{"formula": "orthorhombic H1 N1 Sr1", "sg": "Cmcm", "case": "S-for-N substitution, 1 in 16", "xc": "DFT (r2SCAN)", "net spin magnetization integrated over the cell [μ_B]": 1, "maximum local spin moment [μ_B]": 0.325}
{"formula": "La2FeSnO6", "sg": "R-3", "case": "(11-20) surface, 5.8 Å film", "xc": "DFT (PBEsol)", "remark": "not the ground state", "γ_surf [J/m^2]": 0.80}
{"formula": "monoclinic ordered Cd0.2Zn0.8Se0.2Te0.8", "sg": "Cm", "case": "Sb-for-Cd substitution, 1 in 5", "xc": "DFT-LDA", "remark": "doubtful: it includes the strain energy of another functional's geometry", "ΔE_sub [eV]": 2.50}
{"formula": "tetragonal Ir1 Ni2 Pd1 Si2", "sg": "P4mm", "xc": "DFT (PBEsol)", "electronic density of states near the Fermi level (within about 0.4 eV) [states/eV per atom]": 0.381, "Hill-averaged shear modulus GH [GPa]": 76.60, "aggregate Young's modulus Y (VRH) [GPa]": 207.6, "elastic stiffness c11 [GPa]": 286.0, "elastic stiffness c12 [GPa]": 225.6, "elastic stiffness c13 [GPa]": 184.6}
{"formula": "tetragonal Ca1 Ga1 Ge1 Pd2", "sg": "P4/nmm", "case": "(100)-oriented surface, 6.2 Å film", "xc": "DFT (PBEsol)", "computed band gap [eV]": 0.00}
{"formula": "Cd1 In1 Sb1 Se1", "case": "(11-20)-cut slab, about 9 Å thick (on the ordered crystal's own axes), with P for the outermost Sb", "xc": "DFT (r2SCAN)", "computed band gap [eV]": 1.37}
{"formula": "cubic Au1 Co4 Ti1", "sg": "F-43m", "xc": "SevenNet-0 (machine-learned potential)", "average volume per atom [Å³ per atom]": 12.9}
{"formula": "monoclinic N4 W3 Zr3", "sg": "C2", "case": "(100)-oriented surface, 11.8 Å film", "xc": "HSE12s", "electronic density of states near the Fermi level (within about 0.2 eV) [states/eV per atom]": 0.331}
{"formula": "trigonal ordered Mg4Ta1.5Nb0.5O9", "sg": "P3", "xc": "DFT (r2SCAN)", "electron effective mass [mₑ]": 2.03}
{"formula": "zircon-type BiVO4", "case": "In-for-Bi substitution, 1 in 8", "xc": "hybrid DFT (HSE06)", "ΔE_sub [eV]": -0.16}
{"formula": "ZrTe", "sg": "P4/nmm", "case": "sheet, 2 layers", "xc": "r²SCAN+D3(BJ)", "average nearest-neighbour interatomic distance [Å]": 2.943, "distance between the outermost atomic planes [Å]": 11.34, "mean spacing of neighbouring layers [Å]": 7.066}
{"formula": "rhombohedral As1 Cs1 Pb1", "sg": "R3m", "xc": "DFT (r2SCAN)", "average volume per atom [Å³ per atom]": 38.1}
{"formula": "tetragonal Ge1 Hf1 V1", "sg": "P4/nmm", "xc": "rev-vdW-DF2", "electronic density of states near the Fermi level (within about 0.2 eV) [states/eV per atom]": 0.420}
{"formula": "orthorhombic As1 W1", "sg": "Cmcm", "xc": "rVV10", "remark": "doubtful: it includes the strain energy of another functional's geometry", "enthalpy of formation [eV per atom]": 0.37}
{"formula": "Pt5S5Se4Te", "sg": "P3m1", "case": "neutral Pt-on-Se antisite (site 3 of 4), 45-atom cell", "xc": "r²SCAN+D3(BJ)", "average outward displacement of the defect's nearest neighbors [Å]": -0.143, "largest displacement of a host atom [Å]": 0.257}
{"formula": "tetragonal Ba4 Bi1 O1 P1", "sg": "I4mm", "case": "(100)-oriented surface, 5.1 Å film", "xc": "DFT (r2SCAN)", "VBM depth below vacuum [eV]": 1.96}
{"formula": "monoclinic Mo1 Ta1 W4", "sg": "P2_1/m", "case": "(010)-oriented surface, 8.9 Å film", "xc": "DFT (PBEsol)", "γ_surf [J/m^2]": 3.40}
{"formula": "In1 Si1 Te3", "case": "two-dimensional structure", "xc": "DFT (PBEsol)", "electron affinity χ [eV]": 4.36}
{"formula": "CuNbO3", "sg": "P-1", "case": "(010) surface, 4.5 Å film", "xc": "DFT (r2SCAN)", "VBM depth below vacuum [eV]": 5.57}
{"formula": "trigonal ordered HfS0.5Se1.5", "sg": "P3m1", "case": "neutral missing Se atom (site 2 of 3), 24-atom cell", "experiment": "undoped HfS0.5Se1.5 (alloy, P-3m1): band gap 1.35 eV (300 K, optical absorption edge)", "xc": "revTPSS", "remark": "doubtful: the moment doesn't fit the electron count, so bands are partly filled on this k-mesh", "computed width of the largest electronic gap close to EF [eV]": 0.316, "computed HOMO-LUMO energy gap ΔEHL [eV]": 0.000}
{"formula": "Rb2PdI6", "sg": "Fm-3m", "case": "(111) surface, 12.8 Å film", "xc": "SCAN+rVV10", "remark": "doubtful: it includes the strain energy of another functional's geometry", "γ_surf [J/m^2]": 0.14}
{"formula": "triclinic Ge6 Sn1", "sg": "P-1", "case": "neutral Ge on the Sn site, 28-atom cell, Ge-rich", "xc": "DFT (r2SCAN)", "remark": "doubtful: it includes the strain energy of another functional's geometry", "E_form [eV]": 0.07}
{"formula": "cubic Fe1 Si1", "sg": "Pm-3m", "case": "Au-for-Fe substitution, 1 in 16", "xc": "optB88-vdW", "electronic density of states near the Fermi level (within about 0.4 eV) [states/eV per atom]": 0.664, "degree of spin polarisation around EF [%]": 24.26, "net spin magnetization integrated over the cell [μ_B]": 2.866, "maximum local spin moment [μ_B]": 0.354}
{"formula": "tetragonal As1 Cd4 I1 Se2", "sg": "I-42m", "xc": "optPBE-vdW", "computed direct gap Eg,dir [eV]": 0.349}